Within PET-OMAD-S (machine-learned potential), Ga$_3$Al$_2$P$_4$As [#160] is found to have a formation energy per atom of -0.44 eV/atom. Li$_7$AgO$_4$ [#215] was studied in PBE+D3(BJ), where its formation energy per atom equals -1.61 eV/atom. Within PET-OMat-S (machine-learned potential), HfSiC2 [P3m1] is found to have a formation energy per atom of -0.12 eV/atom. ScAl3O6 [Pm] was studied in DFT-PBEsol, where its formation energy per atom equals -3.03 eV/atom. Ge5Si2C [P3m1] was studied in DFT-PBEsol, where its formation energy per atom equals 0.33 eV/atom. Within DFT-PBEsol, PbSnTi2O6 [P4/mmm] is found to have a formation energy per atom of -2.32 eV/atom. Nb$_2$Mo$_2$GeSi$_7$ [#99] was studied in DFT (r2SCAN), where its formation energy per atom equals -0.40 eV/atom. Ca2ErFe2Ga7 [R-3m, no. 166] was studied in DFT-PBE, where its formation energy per atom equals -0.34 eV/atom. thortveitite-type In2Ge2O7 [C2/m] was studied in DFT-PBEsol, where its formation energy per atom equals -1.72 eV/atom. Within DFT (r2SCAN), Al4P3As [Pm] is found to have a formation energy per atom of -0.71 eV/atom. ordered Si$_{0.5}$Ge$_{0.5}$ [#119] was studied in DFT (r2SCAN), where its formation energy per atom equals 0.45 eV/atom. Within DFT-PBEsol, MgGaInO$_4$ [#74] is found to have a formation energy per atom of -2.08 eV/atom. K$_2$GdNb$_5$O$_{15}$ [#65] was studied in PBE+U, where its formation energy per atom equals -3.09 eV/atom. Within LAK, PtCoSi$_4$ [#166] (remark: doubtful: it includes the strain energy of another functional's geometry) is found to have a formation energy per atom of -0.27 eV/atom. Within DFT-PBE, TlInClBr [#99] (remark: doubtful: it includes the strain energy of another functional's geometry) is found to have a formation energy per atom of -0.89 eV/atom. Zr$_2$Ge$_2$PI [#99] was studied in PET-MAD-S 1.6 (machine-learned potential), where its formation energy per atom equals -0.76 eV/atom. Within DFT-PBE, ordered Sn$_{0.2}$Si$_{0.3}$Ge$_{0.5}$ [#8] (remark: doubtful: it includes the strain energy of another functional's geometry) is found to have a formation energy per atom of 0.09 eV/atom. Within DFT-PBEsol, HFeO$_2$ [#63] (C2/m before relaxation) is found to have a formation energy per atom of -1.14 eV/atom. In the lab, it shows a formation enthalpy of -549.6 kJ/mol (powder, 298.15 K, acid-solution calorimetry). GeSi2C3 [P3m1] was studied in DFT-PBEsol (remark: doubtful: it includes the strain energy of another functional's geometry), where its formation energy per atom equals -0.04 eV/atom. Th$_2$Zn [#140] was studied in SevenNet-0 (machine-learned potential), where its formation energy per atom equals -0.16 eV/atom. Within DFT (r2SCAN), Pt$_2$LiZn [#123] is found to have a formation energy per atom of -0.60 eV/atom. Within DFT (r2SCAN), HfNb$_2$TaC$_4$ [#160] is found to have a formation energy per atom of -0.85 eV/atom. Ti$_2$N$_2$ClBr [#25] was studied in PET-OMat-S+D3(BJ) (machine-learned potential), where its formation energy per atom equals -1.64 eV/atom. Within DFT-PBEsol, MnFePtNi [#47] is found to have a formation energy per atom of -0.16 eV/atom.